crystal  space group  system  measured  method  calculated direct band gap [eV]
AgLaOSe  P3m1  in the unit cell of LaAgOTe  -  DFT-HSE06  0.559
NaPAsI  P4mm  -  -  HSEsol  1.909
GaInS3  C2/m  (001)-plane biaxial strain: +1%, cell clamped out of plane  unstrained GaInS3 (P61): band gap = 2.73 eV (imaging spectroscopic ellipsometry)  rev-vdW-DF2  0.493
InAl3O6  R3  +2.4% biaxial strain in the (0001) plane  -  DFT-PBE  3.423
AgCuCl2  P-4m2  at p = 2 GPa  -  PBE0  2.766
antiperovskite SnCa3O  Pm-3m  -  -  DFT-HSE06  0.452
MgO  -  +2.4% isotropic strain within the (001) plane  unstrained MgO (Fm-3m): band gap = 7.8 eV (direct)  DFT-PBEsol  4.295
WSeTe  -  sheet  -  DFT (LDA)  1.260